DFT results

Crystal	Symmetry	System	Functional	Remark	Result	experiment
In3S4	C2/m	on the lattice of Bi3S4	rev-vdW-DF2	-	DOS within ~0.2 eV of EF 0.201 states/eV per atom	-
Cu3Mn4LuO12	Im-3, cubic	-	SevenNet-0 (machine-learned potential)	-	volume 10.0 Å3/atom	-
Pb3S2Te	Immm	-	DFT-PBEsol	-	formation energy -0.45 eV per atom	-
NiCs2F4	I4/mmm, tetragonal	-	hybrid DFT (HSE06)	-	calculated energy gap 6.04 eV	-
PtSn2ZrSe8	P2/m, monoclinic	-	BEEF-vdW	doubtful	orientationally averaged effective hole mass (harmonic average) 0.542 m_0	-
Al4Cu2AgIr	P3m1, trigonal	-	MACE-MPA-0 (machine-learned potential)	-	formation energy -0.34 eV per atom	-
CsIBr	Cm, monoclinic	-	HISS	-	calculated energy gap 2.32 eV	-
SnAuSr2	Amm2, orthorhombic	on the lattice of Sr2AuAl	DFT (r2SCAN)	-	S-wave velocity of the polycrystalline material 1.408 km/s; Debye temperature (elastic) 149.1 K	-
PtCoCd2N	P4/mmm, tetragonal	-	TM	-	DOS within ~0.2 eV of EF 0.464 states/eV per atom	-
In2CrSe2S2	Imma, orthorhombic	spins ferromagnetic	DFT (r2SCAN)	-	formation energy -0.76 eV per atom	-
H2CdF4	C2/m, monoclinic	at 2.5 GPa	hybrid DFT (HSE06)	-	conduction-band effective mass 0.50 m_0	-
ordered SnSe1.25S0.75	Pm, monoclinic	-	rVV10	-	arithmetic mean of the Voigt and Reuss shear moduli 17.81 GPa; Hill-averaged Young's modulus 45.38 GPa; isotropic Poisson ratio (VRH) 0.274	-
K5AuCl4	C2/m	-	PET-OMAD-S+D3(BJ) (machine-learned potential)	-	B0 22 GPa	-
LiAu8	I4/mmm, tetragonal	-	DFT-PBEsol	without LO-TO splitting	highest-frequency Γ mode without LO–TO splitting 313 1/cm	-
Pb2Sn2SSeTe2	R3m, rhombohedral	-	DFT-PBEsol	-	volume 29.0 Å3/atom	-
BTe3O3F15	P63/m	+3% biaxial strain in the (0001) plane, other dimensions held	PBEsol+D3(BJ)	-	calculated energy gap 4.39 eV	-
Au6BBi2	Fm-3m, cubic	-	DFT (r2SCAN)	-	volume 19.1 Å3/atom	-
CoRuTi2Sb2	R3m, rhombohedral	-	BEEF-vdW	-	formation energy -0.48 eV per atom	-
Sn2PdCa	Cmcm, orthorhombic	-	PET-OMat-S (machine-learned potential)	-	volume 23.8 Å3/atom	-
IrFe4Ti	F-43m, cubic	+1.2% uniaxial strain along [001]	rVV10	-	net magnetization 1.20 μB/atom	-
AlW2VC2	P63/mmc, hexagonal	-	DFT (r2SCAN)	-	DOS within ~0.4 eV of EF 0.653 states/eV per atom	-
SnSe	P-6m2	-	DFT (LDA)	-	elastic constant C13 48.10 GPa; elastic constant C33 149.0 GPa; elastic constant C44 23.16 GPa; isotropic Poisson ratio (VRH) 0.364; longitudinal acoustic velocity (polycrystalline average) 3.372 km/s; S-wave velocity of the polycrystalline material 1.559 km/s	SnSe (Pnma): longitudinal speed of sound 2730 m/s (ultrasonic pulse echo), transverse speed of sound 1250 m/s (ultrasonic pulse echo); SnSe (α, Pnma): Poisson's ratio 0.22
PbAu3Mg4	R-3m, rhombohedral	-	DFT-PBEsol	-	B0 72 GPa	-
C8H7BrO2Ru	P-1	-	vdW-DF2	-	volume 12.5 Å3/atom	volume 12.71 Å³/atom (298 K, diffraction)
Ga6AsP5	C222, orthorhombic	+1.6% uniaxial strain along [010]	r2SCANh	-	calculated minimum direct band gap 2.213 eV	-
Nb3TiSi2Sn2	P3m1, trigonal	-	HISS	-	volume 18.5 Å3/atom	-
Pb4SSe2Te	I-42m	-	DFT (r2SCAN)	-	conduction-band effective mass 0.46 m_0	-
Sn2Zn2Y	P4/nmm, tetragonal	-	HSEsol	-	DOS within ~0.2 eV of EF 0.363 states/eV per atom	-
Pb4VTaNb2Sb4	I4mm, tetragonal	-	DFT (r2SCAN)	-	volume 23.4 Å3/atom	-
IrY6O12	R-3, rhombohedral	-	hybrid DFT (HSE06)	-	calculated energy gap 2.00 eV	-
RhPd2Fe	I-4m2, tetragonal	-	SevenNet-l3i5 (machine-learned potential)	-	volume 14.6 Å3/atom	-
CrMnSe4	C2/m	-	DFT (r2SCAN)	doubtful: it includes the strain energy of another functional's geometry	formation energy -0.68 eV per atom	-